Calculated properties

Compound, Space group, Case, Theory, Remark, Result, lab value
rhombohedral Sb₂Te₃, -, -, DFT-r2SCAN, -, E_coh 2.50 eV atom⁻¹, cohesive energy 2.53 eV per atom (heats of formation)
Heusler AlMn₂V, #225, -, revPBE+D3, -, m_spin(Mn) 1.33 μ_B; m_spin(V) 0.68 μ_B, "ordered moment 1.5 μB (for Mn, give or take 0.3, by neutron diffraction), ordered moment 0.9 μB (for V, by neutron diffraction)"
W18O49, P2/m, -, r²SCAN+D3, -, m_spin(W) 0.00 μ_B, -
tetragonal O₄PTb, -, -, PBE0, "of the electrons alone, at long wavelengths", refractive index n 1.74; birefringence magnitude 0.0990, "refractive index 1.677 (at 589 nm, in the basal plane)"
crednerite (CuMnO₂), -, -, r²SCANh, -, calculated lowest direct bandgap 2.10 eV, -
cubic Al₂Mg₃O₁₂Si₃, #230, -, DFT (LDA), -, lattice parameter a 11.349 angstrom, "a = 11.459 Å (garnet, 298 K, X-ray diffraction)"
orthorhombic Ba₃Cs₂O₁₄P₄, #19, -, DFT-PBE, -, ΔEf -2.62 eV atom⁻¹, -
C14 Al₂Zr, #194, single point on the r2SCAN geometry, RPA, from hcp Zr, ΔEf -0.57 eV atom⁻¹, formation enthalpy -162 kJ/mol (Knudsen effusion)